Simulation summary

MoTi [R$\bar{3}$m] by WC (remark: doubtful: it includes the strain energy of another functional's geometry) => total energy with respect to the C2/m structure 94.23 meV/atom
In$_4$BaSi$_3$ [P4/mmm], [100] axis strained uniaxially by +0.8% by DFT-PBE => atomic volume 26.4 Å³ per atom
Al$_2$GaInSb$_4$ [Cm] by HSE06@PBE => computed band gap 1.10 eV
Hf$_2$TaBa$_3$O$_9$ [P4/mmm] by LAK (remark: doubtful: it includes the strain energy of another functional's geometry) => formation energy from the elements -3.53 eV atom⁻¹
SbSBr [Pnma] by PBE+D3(BJ) => computed band gap 1.63 eV; vs expt.: optical gap = 2.2 eV (approximate, light absorption)
CuAgSe [Cmcm], at 15 GPa by DFT-PBEsol => ρ 9.568 g/cm3, mean nearest-neighbour distance 2.561 Å, shortest Cu–neighbor distance in the first coordination shell 2.467 Å, maximum first-shell Cu–neighbour separation r$_{max}$ 2.468 Å, volume change -24.69 %; vs expt.: CuAgSe (eucairite) at ambient pressure: density = 7.887 g/cm³ (X-ray density)
GeSi5 [P3m1], at 4 GPa by DFT-PBE => atomic volume 20.0 Å³ per atom
rhombohedral ordered InAl<sub>0.5</sub>Ga<sub>0.5</sub>O<sub>3</sub> [R3], biaxial ε<sub>∥</sub> = -2%, (0001) plane by PET-MAD-S 1.6 (machine-learned potential) => atomic volume 10.3 Å³ per atom
W$_2$O$_5$ [Cmmm] by DFT-r2SCAN => density of electronic states g(E) within roughly 0.4 eV on either side of the Fermi level 0.266 states/eV per atom
ordered Mg$_{0.5}$Zn$_{0.5}$O [P$\bar{4}$m2], biaxial ε$_∥$ = -1.2%, (100) plane by rigid-ion Morse (force field) => lowest zone-center optical phonon frequency (negative if imaginary) 194.6 1/cm
ordered Ge$_{0.75}$Si$_{0.25}$O$_2$ [C2/m], [100] axis strained uniaxially by +1.5% by DFT-PBEsol => atomic volume 9.1 Å³ per atom
GaCuLa$_2$ [P4/mmm] by MACE-MPA-0 (machine-learned potential) => atomic volume 25.5 Å³ per atom
zinc-blende ZnS [F$\bar{4}$3m], biaxial ε$_∥$ = -3.6%, (001) plane by PET-OMat-S (machine-learned potential) => atomic volume 19.5 Å³ per atom; vs expt.: unstrained ZnS (F-43m): volume = 20.51 Å³/atom (diffraction)
ReMgSr$_2$S$_6$ [Fm$\bar{3}$m], relaxed from Fm-3m by DFT-PBE => lattice parameter a 9.630 Å, ρ 4.299 g/cm3, mean nearest-neighbour distance 2.574 Å, shortest Re–X distance (X any atom) 2.352 Å
ordered Mg$_{0.5}$Zn$_{0.5}$Se [P$\bar{4}$m2] by DFT-PBE (remark: without LO-TO splitting) => highest-frequency Γ mode without LO–TO splitting 294 1/cm
SbInSe$_2$Te, 2D form by DFT-PBEsol (remark: doubtful) => E$_{vac}$ − E$_{CBM}$ 4.95 eV